First-principles data

Within GGA-PBE, Cu3AsP2Cl2 [Fmm2, #42] is found to have a mean atomic volume of 20.7 Å3/atom.
Mn4Sn2P [I4/mcm, #140] was studied in GGA-PBE, where its net magnetization equals 1.34 Bohr magnetons per atom.
CaMnSnO4 [Imma, #74] (+1% uniaxial strain along [100]) was studied in rigid-ion Morse (force field), where its mean atomic volume equals 13.9 Å3/atom.
Within GGA-PBEsol, cubic perovskite LaAlO3 (+3% biaxial strain in the (110) plane, other dimensions held) is found to have a mean NN distance of 2.070 Å, a smallest first-neighbour distance of lanthanum of 2.667 Å and a longest La–X distance (X = first-shell neighbor) of 2.747 Å.
Within GGA-PBE, Ag2CuSn [P-6m2, #187] is found to have a density of electronic states g(E) within roughly 0.2 eV on either side of the Fermi level of 0.327 states/eV per atom.
Within optB88-vdW, SnPb4Si [P3m1, #156] (at 1.5 GPa) is found to have a mean atomic volume of 37.2 Å3/atom.
Measurements on unstrained ZnS (F-43m) find a highest zone-centre phonon of 278 cm⁻¹ (at 16 K, by Raman scattering). Within Stillinger-Weber (force field), cubic ZnS (+1.5% shear strain between [001] and [110]) (remark: without LO-TO splitting) is found to have a highest phonon wavenumber at q = 0 (without LO–TO splitting) of 474 cm-1.
TiSi2NbC4 [P3m1, #156] was studied in GGA-PBEsol, where its mean atomic volume equals 11.9 Å3/atom.
Within GGA-PBE, Cu2ScAlO4 [P-3m1, #164] (remark: without LO-TO splitting) is found to have a highest phonon wavenumber at q = 0 (without LO–TO splitting) of 732 cm-1.
Within rev-vdW-DF2, WMo3Te8 [Imm2, #44] (-0.5% uniaxial strain along [001]) is found to have a strain-induced change in total energy of 0.254 meV per atom and an applied uniaxial stress (σ > 0 for tension) of -0.594 GPa.
In5PAs2Sb2 [Imm2, #44] was studied in MACE-MPA-0+D3(BJ) (machine-learned potential), where its elastic Debye temperature θD equals 196.4 K.
cubic Laves phase ZrW2 (-1.2% biaxial strain in the (001) plane) was studied in PW91, where its lowest Γ-point phonon frequency excluding acoustic modes (imaginary reported as negative) equals 132.6 cm-1.
In the lab, unstrained AlSb (F-43m) shows a smallest direct gap of 2.15 eV. Within PBE0, AlSb [F-43m, #216] (+0.8% uniaxial strain along [110]) is found to have a computed minimum direct energy gap of 2.724 eV.
Within GGA-PBEsol, Ni2GaAs [Pmc21] (+1% biaxial strain in the (001) plane) is found to have a density of electronic states g(E) within roughly 0.2 eV on either side of the Fermi level of 0.363 states/eV per atom, a strain-induced change in total energy of 1.164 meV per atom and a half-trace of the in-plane stress tensor (compression negative) of 1.457 GPa.
VTaCSi [R3m, #160] was studied in GGA-PBEsol, where its density of electronic states g(E) within roughly 0.2 eV on either side of the Fermi level equals 0.861 states/eV per atom and its average band velocity magnitude at EF equals 3.606 10⁵ m/s.
WTi2VO8 [Pmmm] was studied in PW91, where its net magnetization equals 0.17 Bohr magnetons per atom.
An atomically thin sheet of In2GaSe3 was studied in GGA-PBEsol, where its ionization potential equals 5.85 eV.
Within PW91, HfZrNbN3 [P3m1, #156] (+4.5% uniaxial strain along [0001]) is found to have a mean atomic volume of 11.8 Å3/atom.
PbSi5Ge6 [Cm] was studied in WC, where its mean atomic volume equals 23.2 Å3/atom.
Within r²SCAN, Cr2MnSb3 [P-3m1, #164] (-1% biaxial strain in the (0001) plane) is found to have a net magnetization of 1.55 Bohr magnetons per atom.
Co2Pd3Si10 [I4/mmm] was studied in r2SCAN+rVV10, where its formation energy from the elements equals -0.28 eV per atom.
Within GGA-PBEsol, Cd3Zn [Pm-3m, #221] (remark: doubtful) is found to have an average band velocity magnitude at EF of 12.91 10⁵ m/s.
When unstrained NiCl2 (R-3m) is measured, the band gap is 4.7 eV. Within LDA+U, CdCl2-type NiCl2 (-4.5% biaxial strain in the (0001) plane) is found to have a computed band gap Eg of 2.73 eV.
W2Si3Ge [Amm2, #38] was studied in SCAN (remark: doubtful: it includes the strain energy of another functional's geometry), where its formation energy from the elements equals -0.17 eV per atom.
SnGeF8 [C2/m] was studied in PET-MAD-S 1.6+D3(BJ) (machine-learned potential) (remark: without LO-TO splitting), where its highest phonon wavenumber at q = 0 (without LO–TO splitting) equals 802 cm-1.
As measured, unstrained ZnSb (orthorhombic, Pbca) has a highest zone-centre phonon of 195 cm⁻¹ (single crystal, infrared reflectivity). Within r²SCAN, CdSb-type ZnSb (-1% uniaxial strain along [100]) (remark: without LO-TO splitting) is found to have a highest phonon wavenumber at q = 0 (without LO–TO splitting) of 197 cm-1.
Cs2NaI3 [P-3m1, #164] was studied in GGA-PBE, where its CBM effective mass equals 0.32 m₀.
Experiment gives HfO2 (phase not stated) a formation enthalpy of -271 kcal/mol, or -3.92 eV/atom (298 K). Within LDA, cubic HfO2 (remark: doubtful: it includes the strain energy of another functional's geometry) is found to have a formation energy from the elements of -3.92 eV per atom.
Mg5S3Se2 [R3m, #160] was studied in LDA, where its computed band gap Eg equals 2.70 eV.
HfTi4N5 [Immm, #71] (at 8 GPa) was studied in GGA-PBE, where its mean atomic volume equals 9.8 Å3/atom.
Within RPBE, HfTiCu2Ge2 [I4mm, #107] (+3.6% biaxial strain in the (110) plane) is found to have a density of electronic states g(E) within roughly 0.2 eV on either side of the Fermi level of 0.338 states/eV per atom.
Within r²SCAN, TiW3Co8 [P-4m2, #115] is found to have a net magnetization of 1.23 Bohr magnetons per atom.